{"compound": "NaGa4", "space_group": "I4/mmm", "system": "-0.5% uniaxial strain along [001]", "method": "DFT (PBEsol)", "remark": "without LO-TO splitting", "highest zone-center phonon frequency [cm-1]": 252}
{"compound": "A15 trivanadium silicide", "space_group": "Pm3̄n", "method": "r2SCAN meta-GGA", "remark": "without LO-TO splitting", "highest zone-center phonon frequency [cm-1]": 351}
{"compound": "NaCl-type vanadium monohydride", "method": "DFT (PBE)", "remark": "without LO-TO splitting", "highest zone-center phonon frequency [cm-1]": 1003}
{"compound": "B2 FeTi", "system": "+3.6% biaxial strain in the (001) plane", "method": "r2SCAN meta-GGA", "remark": "without LO-TO splitting", "highest zone-center phonon frequency [cm-1]": 235}
{"compound": "titanium nitride", "system": "+3% biaxial strain in the (110) plane", "method": "DFT (PBEsol)", "remark": "without LO-TO splitting", "highest zone-center phonon frequency [cm-1]": 516}
{"compound": "ordered In₀.₇₅Ga₀.₂₅Se", "space_group": "Cmmm", "system": "on the lattice of In3GaTe4", "method": "r2SCAN meta-GGA", "remark": "without LO-TO splitting", "highest zone-center phonon frequency [cm-1]": 127}
{"compound": "PbSi5C2Ge4", "space_group": "Pm", "method": "PET-MAD-S 1.6 (machine-learned potential)", "remark": "without LO-TO splitting", "highest zone-center phonon frequency [cm-1]": 840}
{"compound": "wurtzite AlP", "space_group": "P63mc", "system": "at 1 GPa", "method": "DFT (PBEsol)", "remark": "without LO-TO splitting", "highest zone-center phonon frequency [cm-1]": 439}
{"compound": "aluminum arsenide", "system": "+2.4% uniaxial strain along [001]", "method": "DFT (PBE)", "remark": "without LO-TO splitting", "highest zone-center phonon frequency [cm-1]": 344, "experiment": "unstrained AlAs (zinc blende, F-43m): highest zone-centre phonon = 363 cm⁻¹ (Raman)"}
{"compound": "GeSi₂N₄", "space_group": "Imma", "system": "+2.25% shear strain between [010] and [001]", "method": "DFT (PBEsol)", "remark": "without LO-TO splitting", "highest zone-center phonon frequency [cm-1]": 904}
{"compound": "PbCaFeNbO6", "space_group": "F-43m", "method": "CHGNet 0.3.0 (machine-learned potential)", "remark": "not the ground state; without LO-TO splitting", "highest zone-center phonon frequency [cm-1]": 838}
{"compound": "boron nitride", "space_group": "Fmm2", "system": "at 3 GPa", "method": "GFN1-xTB (tight binding)", "remark": "without LO-TO splitting", "highest zone-center phonon frequency [cm-1]": 1270, "experiment": "BN (hexagonal, P63/mmc) at ambient pressure: highest zone-centre phonon = 1370 cm⁻¹ (Lorentz oscillator parameters from literature infrared data)"}
{"compound": "InAlO₃", "space_group": "R3c", "system": "-1.5% uniaxial strain along [11-20]", "method": "MACE-MPA-0 (machine-learned potential)", "remark": "without LO-TO splitting", "highest zone-center phonon frequency [cm-1]": 658}
{"compound": "2H-tungsten ditelluride", "method": "rev-vdW-DF2", "remark": "without LO-TO splitting", "highest zone-center phonon frequency [cm-1]": 239}
{"compound": "Sn2GePb", "space_group": "P3m1", "method": "PET-MAD-S 1.6 (machine-learned potential)", "remark": "without LO-TO splitting", "highest zone-center phonon frequency [cm-1]": 243}
{"compound": "CaPbSn2O6", "space_group": "P4/mmm", "method": "r2SCAN meta-GGA", "remark": "without LO-TO splitting", "highest zone-center phonon frequency [cm-1]": 801}